First-principles data

We ran GGA-PBEsol on Na2SnO3 [Cmcm] and found that its K$_{0}$ is 60 GPa.
When Li$_{13}$Sn$_{5}$ [P$\bar{3}$m1, #164] (+1.6% [1$\bar{1}$00] uniaxial strain) is calculated with r²SCAN, the mean strain normal to the load axis is -0.228 %.
We ran PET-MAD-S 1.6 (machine-learned potential) on ordered Ga$_{0.875}$Al$_{0.125}$Sb [Pmm2, #25] (remark: without LO-TO splitting) and found that its ω$_{max}$(Γ) is 321 cm-1.
We ran GGA-PBE on InTaO$_{3}$ [R32, #155] and found that its ρ$_{calc}$ is 7.479 g/cm^3, its average nearest-neighbor distance ⟨d$_{NN}$⟩ is 2.109 Å, its lattice parameter along the a axis is 6.032 Å, its lattice constant c is 14.53 Å and its average distance from the Ta site to its 6 nearest neighbors is 2.025 Å.
When KEuPd$_{5}$Zn$_{5}$ [Cmm2, #35] (at the lattice parameters of KEuPd$_{5}$Cu$_{5}$) is calculated with GGA-PBEsol, the average nearest-neighbor distance ⟨d$_{NN}$⟩ is 2.607 Å and the average distance from the Zn site to its first coordination shell is 2.551 Å.
Experimentally, PbSnO3 (Fd-3m) has a band gap of 2.8 eV (powder, UV-vis diffuse reflectance). We ran rVV10 on lead metastannate [Amm2, #38] and found that its calculated direct band gap is 1.885 eV.
We ran GGA-PBEsol on CoAgAl$_{2}$ [P4/mmm, #123] (-3% isotropic strain within the (001) plane) and found that its electronic density of states near the Fermi level (within about 0.2 eV) is 0.390 states/eV per atom, its spin polarization around the Fermi energy is 23.34 %, its max. atomic spin moment m$_{s}$ is 0.386 μB and its avg. in-plane stress (+ = tension) is -4.879 GPa.
We ran PET-OMAD-S (machine-learned potential) on Nb$_{4}$C$_{3}$Si MAX phase and found that its V/N is 12.4 Å^3/atom.
When ordered Sr$_{2}$AsCl$_{0.2}$Br$_{0.8}$ [R$\bar{3}$m, #166] is calculated with PET-OMat-S (machine-learned potential), the Voigt–Reuss–Hill shear modulus is 14.98 GPa, the E$_{Hill}$ is 37.61 GPa, the second-order elastic constant C$_{11}$ is 55.07 GPa, the second-order elastic constant C$_{12}$ is 16.41 GPa, the second-order elastic constant C$_{13}$ is 14.66 GPa and the second-order elastic constant C$_{33}$ is 34.94 GPa.
When chalcopyrite magnesium silicon phosphide (+3% isotropic strain within the (001) plane) is calculated with GGA-PBE, the wavenumber of the lowest-lying optical phonon at the Brillouin zone centre (negative if imaginary) is 127.8 cm-1.
We ran LDA on Co$_{5}$Pt$_{3}$Ni$_{2}$ [P2/m, #10] (remark: doubtful) and found that its magnetic moment per atom is 1.06 μB per atom.
When AuCu$_{6}$ [R$\bar{3}$m, #166] is calculated with GFN1-xTB (tight binding), the second-order elastic constant C$_{44}$ is 16.77 GPa, the ν (Hill average) is 0.402, the isotropic aggregate V$_{P}$ is 3.304 km s⁻¹, the transverse sound velocity v$_{t}$ of the polycrystalline aggregate is 1.337 km s⁻¹ and the Debye characteristic temperature from elastic data is 183.1 K.